Within HSE06, Sr3BN3 (#123) is found to have an average volume per atom of 17.6 Å^3/atom.

C2ClNO (P-1) (at 6 GPa) was studied in SCAN+rVV10, where its average volume per atom equals 12.7 Å^3/atom.

Within PET-MAD-S 1.6 (machine-learned potential), RbKBi2F8 (#12) is found to have an average volume per atom of 17.7 Å^3/atom.

Within PBEsol, Pd2B (#194) is found to have an average volume per atom of 12.1 Å^3/atom. In experiments on Pd2B (Pnnm), the volume is 12.47 Å³/atom (diffraction).

Ag2Al (I4/mmm) was studied in optB88-vdW, where its average volume per atom equals 16.8 Å^3/atom.

Within PET-MAD-S 1.6 (machine-learned potential), BaCu3Si (#160) (remark: doubtful: the cell isn't fully relaxed) is found to have an average volume per atom of 19.4 Å^3/atom.

Within PBEsol, Ca4La4IrRu (I4/mmm) (-1% biaxial strain in the (001) plane) is found to have an average volume per atom of 34.4 Å^3/atom.

Within revTPSS, TiSiO4 (#65) (at 20 GPa) is found to have an average volume per atom of 8.7 Å^3/atom.

Within HSE06, AlLaZnIn2 (#107) is found to have an average volume per atom of 23.4 Å^3/atom.

CaAg5 (F-43m) was studied in PET-OMAD-S (machine-learned potential), where its average volume per atom equals 19.2 Å^3/atom.

CuGa7 (#225) was studied in r2SCAN, where its average volume per atom equals 16.6 Å^3/atom.

In2GaTe3 (#164) (+1% biaxial strain in the (0001) plane) was studied in vdW-DF2, where its average volume per atom equals 34.7 Å^3/atom.

Within LDA, N3Cl (Cmc21) is found to have an average volume per atom of 14.8 Å^3/atom.

Within r2SCAN, Cs2NaIrCl6 (#225) is found to have an average volume per atom of 27.4 Å^3/atom.

InGaAlBN4 (#82) was studied in r2SCAN, where its average volume per atom equals 10.4 Å^3/atom.

Within PBEsol, LuInW2O8 (P-3m1) is found to have an average volume per atom of 18.7 Å^3/atom.